zinc cadmium oxide ZnCdO2 [No. 123], (110) face, film thickness 4.6 Å by r2SCAN meta-GGA => calculated band gap 0.4 eV
potassium copper oxide KCu3O2 [No. 166] by DFT (PBEsol) => volume 16 Å³ per atom
B2 ScRu [Pm-3m], (110) surface, 9.1 Å film by DFT (PBE) => density of states within about 0.2 eV of the Fermi level 1.004 states/eV per atom
InGaAlAs3 [P3m1], neutral As vacancy (next to 3 Al and 1 In), 24-atom cell by r2SCAN meta-GGA => mean outward shift of the defect site's first shell of neighbours -0.163 Å, largest shift of a host atom 0.875 Å
Pt2SSe3 [No. 8], neutral S antisite on the Pt site (next to 2 S and 4 Se), supercell size: 36 atoms by PBE+D3(BJ) => mean outward shift of the defect site's first shell of neighbours 0.134 Å, largest shift of a host atom 0.511 Å
CoCuAl2 intermetallic [No. 67], (110) face, film thickness 8.5 Å by DFT-LDA (remark: doubtful: it includes the strain energy of another functional's geometry) => surface energy 1.9 J/m²
HfAuGa [P-6m2], (11-20) surface, 8.9 Å film by vdW-DF2 (remark: doubtful: it includes the strain energy of another functional's geometry) => surface energy 1.0 J/m²
Cu [Fm-3m] by DFT (PBEsol) => lattice constant a 3.569 Å, density 9.283 g/cm³, mean distance to the nearest neighbour 2.524 Å, mean distance from Cu to its 12 nearest neighbours 2.524 Å; vs measured: a = 3.61 Å (cubic), density = 8.93 g/cm³ (cubic, 298 K)
Ge3Si [No. 187], neutral Ge vacancy (site 3 of 3), Ge-rich limit, 32-atom supercell by DFT-LDA (remark: doubtful: it includes the strain energy of another functional's geometry) => formation energy 2.4 eV
potassium hexahydridoplatinate [No. 225], neutral H vacancy, supercell size: 36 atoms by PBE0@PBE (remark: doubtful) => calculated widest gap near the Fermi level 2.422 eV
Ge4Si [No. 8], substitutional Al on the Ge site (site 1 of 8), 1 out of 24 by DFT (PBE) => lattice constant a 6.981 Å, lattice constant b 4.032 Å, lattice constant c 16.66 Å, mean distance from the doped site to its 4 nearest neighbours 2.481 Å, change in volume per atom 0.240 %
2H-WS2 [P63/mmc], sheet, 2 layers by r2SCAN meta-GGA => ionization energy 5.5 eV; vs measured: WS2 (R3m): ionisation energy = 5.74 eV (film, 1 layer)
Fe3Co2Pd intermetallic [No. 65], (100) face, film thickness 6.0 Å by EAM (force field) => surface energy 1.7 J/m²
Ta2PdS3Se3, substitutional Bi on the Se site (site 1 of 3) in a sheet, 1 out of 9 by DFT (PBE) => lattice constant a 3.327 Å, lattice constant b 18.75 Å, height between the outermost atoms 3.679 Å, mean distance from the doped site to its 3 nearest neighbours 2.925 Å, change in area per atom -0.430 %
W4SeTe7 [No. 8], substitutional As on the Te site (site 6 of 7), 1 out of 14 by r²SCAN+rVV10 (remark: doubtful: the moment doesn't fit the electron count, so bands are partly filled on this k-mesh) => net spin moment of the cell 0.750 μB, largest spin moment on one atom 0.127 μB
GeSi6 [No. 8], substitutional C on the Ge site (site 2 of 2), 1 out of 6 by DFT (PBE) (remark: doubtful: it relaxed to a cell whose proportions differ from the given one's by over 8%) => calculated widest gap near the Fermi level 0.564 eV, calculated gap between filled and empty levels 0.564 eV
AlB2-type magnesium diboride, substitutional Cd on the Mg site, 1 out of 8 by DFT (PBE) => substitution energy 2.1 eV
bismuth niobium carbide BiNbC2 [No. 160], two-dimensional (2D) nanosheet, layer count 1 by r²SCAN+rVV10 (remark: doubtful) => electron affinity 5.0 eV
caesium hexafluorobromate [No. 148], (11-20) face, film thickness 11.9 Å by DFT (PBEsol) => surface energy 0.1 J/m²
RuCuAl2 [P4/mmm], neutral C interstitial, 32-atom cell by DFT (PBE) => largest shift of a host atom 0.353 Å
As2Se3 [R-3m], sheet, 1 layer by HSE06 hybrid DFT => electron affinity 4.4 eV
B2 MgY [Pm-3m], (110) surface, 8.1 Å film by DFT-LDA => density of states within about 0.2 eV of the Fermi level 1.137 states/eV per atom
Mg3Cd intermetallic [No. 194] by DFT (PBE) => formation energy -0.1 eV per atom; vs measured: formation enthalpy = -0.058 eV/atom (D019)
barium silver tin selenide BaAg2SnSe4 [No. 23], (010) face, film thickness 7.7 Å by r²SCAN+rVV10 => calculated band gap 1.8 eV; vs measured: bulk BaAg2SnSe4 (I222): band gap = 1.42 eV (298 K, diffuse reflectance)
AlTlPAs [No. 156], (11-20) face, film thickness 8.2 Å by r2SCAN meta-GGA => electron affinity 4.1 eV
chromium palladium cobalt oxide CrPd3Co2O6 [No. 12], (010) face, film thickness 8.5 Å by DFT (PBEsol) => mean distance to the nearest neighbour 1.897 Å, distance between the film's outermost nuclei 7.098 Å, shortest distance between two atoms 1.818 Å
TaC [P63mc], Ga substituting for Ta (site 2 of 2), 1 in 16 by DFT (PBE) => substitution energy 2.1 eV
molybdenum tungsten sulfide MoW2S6, neutral Mo vacancy in a sheet, supercell size: 36 atoms by HSE06 hybrid DFT => electron affinity 5.3 eV
LaAu [Cmcm], (010) surface, 22.7 Å film by revPBE => work function 1.7 eV
ruthenium iridium oxide RuIrO4 [No. 113], substitutional Al on the Ru site, 1 out of 4 by TPSS => density of states within about 0.4 eV of the Fermi level 0.461 states/eV per atom
rutile HfO2 [P42/mnm], (100) surface, 7.2 Å film by HSE06@PBE => calculated band gap 5.7 eV; vs measured: HfO2 (phase not stated): band gap = 6.0 eV (gate oxide)
indium gallium selenide InGaSe2 [No. 8], two-dimensional (2D) nanosheet, number of layers: 2 by r²SCAN+D3(BJ) (remark: doubtful) => electron affinity 3.7 eV